DFT results

| Compound | Symmetry | System | measured | Functional | Remark | Result |
|---|---|---|---|---|---|---|
| Li2GdIn4 intermetallic | #62 | - | - | PBE+U | - | volume per atom 22.6 Å^3/atom |
| SrMnBi2 intermetallic | #129 | - | - | GGA-PBEsol | - | density ρ 8.200 g/cm³; mean nearest-neighbour (NN) spacing 3.045 Å; unit cell dimension a 4.500 Å; cell length c 11.21 Å; average of the 12 shortest interatomic distances from the Sr site 3.541 Å |
| In2GaAl3As6 | P3m1 | - | - | r²SCAN | - | E_form -0.49 eV atom⁻¹ |
| alpha-quartz silicon dioxide | - | -2% biaxial strain parallel to (0001) | unstrained SiO2 (P3221): volume = 12.55 Å³/atom (diffraction) | non-SCC DFTB (tight binding) | - | volume per atom 11.8 Å^3/atom |
| ordered Al0.75In0.25P | #215 | - | - | GGA-PBEsol | - | harmonic average of the effective mass of holes over crystal directions 0.352 m₀ |
| gallium scandium nitride Ga2ScN3 | #186 | - | - | GGA-PBE | - | bulk modulus B 154 GPa |
| barium hafnium tin oxide Ba3Hf2SnO9 | #123 | - | - | MACE-MPA-0+D3(BJ) (machine-learned potential) | - | bulk modulus B 155 GPa |
| hcp copper | - | 6 GPa | - | GFN1-xTB (tight binding) | - | lowest q = 0 optical phonon frequency ν_opt (minus sign if imaginary) 78.69 1/cm |
| barium zirconium tin oxide Ba2ZrSnO6 | #123 | +1.2% biaxial strain parallel to (001) | - | GGA-PBE | - | volume per atom 15.1 Å^3/atom |
| InAlO3 | - | sheet | - | GLLB-SC | - | calculated bandgap energy 2.26 eV |
| Ga3NPAs | #156 | - | - | r²SCAN | - | density of states within about 0.2 eV of the Fermi energy 0.064 states/eV per atom |
| Ba2TiMnO6 | Fm-3m | - | - | GGA-PBEsol | not the ground state; doubtful | harmonic average of the effective mass of holes over crystal directions 3.814 m₀ |
| M'-YTaO4 | P2/c | +2.4% biaxial strain in the (001) plane, other dimensions held | - | GGA-PBEsol | - | m_e* 1.76 m₀ |
| Co3Pd2Ni3 intermetallic | #6 | -2% biaxial strain parallel to (001) | - | MACE-MPA-0 (machine-learned potential) | - | volume per atom 11.9 Å^3/atom |
| BiSbO2Te2 | #65 | at the lattice parameters of BiSbO2Se2 | - | GGA-PBE | - | density of states within about 0.2 eV of the Fermi energy 0.347 states/eV per atom |
| gallium(III) antimonide (GaSb) | #119 | - | GaSb (zincblende, F-43m): formation enthalpy = -43.9 kJ/mol (300 K) | r²SCAN | doubtful: it includes the strain energy of another functional's geometry | E_form 0.06 eV atom⁻¹ |
| copper indium oxide CuInO3 | #160 | -2.4% uniaxial deformation along [0001], cell otherwise fixed | - | SevenNet-l3i5 (machine-learned potential) | - | strain energy 5.534 meV per atom; axial stress under uniaxial loading (tensile positive) -6.527 GPa |
| ordered MoS0.5Se1.5 | - | 2D sheet, both in-plane lattice constants changed by -0.75% | - | r²SCAN | doubtful | E_vac − E_VBM 5.82 eV |
| antifluorite diberyllium carbide | - | +1.5% [110] uniaxial strain | unstrained Be2C (Fm-3m): volume = 6.77 Å³/atom (diffraction) | GGA-PBE | - | volume per atom 6.9 Å^3/atom |
| rhombohedral germanium monotelluride | - | 6 GPa | - | RPBE | - | lowest q = 0 optical phonon frequency ν_opt (minus sign if imaginary) 76.77 1/cm |
| ordered Hf0.25Zr0.75S2 | #215 | - | - | GGA-PBEsol | - | volume per atom 19.9 Å^3/atom |
| Pb3S2Se | #164 | - | - | GGA-PBE | doubtful | harmonic average of the effective mass of holes over crystal directions 0.149 m₀ |
| ordered W0.5Mo0.5S1.5Se0.5 | #156 | (0001) biaxial strain, ε_∥ = +3%, ε_⊥ = 0 | - | PBE+D3(BJ) | without LO-TO splitting | top zone-centre optical mode 429 1/cm |
| ordered In0.5Ga0.25Al0.25As0.5P0.5 | #25 | [100]–[010] shear strain: +4.5% | - | r²SCAN | - | m_e* 0.11 m₀ |
| spinel CdIn2O4 | Fd-3m | - | density = 6.92 g/cm³ (spinel, powder), a = 9.167 Å (spinel) | GGA-PBE | - | density ρ 6.638 g/cm³; mean nearest-neighbour (NN) spacing 2.219 Å; unit cell dimension a 9.332 Å; average of the 4 shortest interatomic distances from the O site 2.221 Å |
| lithium silver tantalum oxide LiAgTa2O6 | #155 | - | - | PET-OMat-S (machine-learned potential) | - | volume per atom 11.8 Å^3/atom |
| Pt3Fe intermetallic | #221 | at the lattice parameters of Ni3Fe | - | GGA-PBE | - | mean nearest-neighbour (NN) spacing 2.506 Å; average of the 12 shortest interatomic distances from the Pt site 2.506 Å |
| Zr3Ge3N8 | #44 | - | - | GGA-PBEsol | doubtful | cell length c 9.101 Å |
| Ga2SeS | - | sheet | - | GGA-PBEsol | - | lowest q = 0 optical phonon frequency ν_opt (minus sign if imaginary) 60.43 1/cm |
| calcium copper oxide CaCu2O2 | #141 | +1.6% uniaxial deformation along [110], cell otherwise fixed | - | LDA | - | strain energy 1.123 meV per atom; axial stress under uniaxial loading (tensile positive) 1.821 GPa |
| lanthanum nickel silicide LaNi2Si3 | #191 | (0001) biaxial strain, ε_∥ = +2.4%, ε_⊥ = 0 | - | GGA-PBEsol | - | density of states within about 0.2 eV of the Fermi energy 0.479 states/eV per atom; strain energy 15.28 meV per atom; mean in-plane stress σ_∥ (positive = tensile) 6.649 GPa |
| otavite (cadmium(II) carbonate) | #167 | +3% biaxial strain parallel to (0001) | - | MS2 | - | calculated bandgap energy 2.91 eV |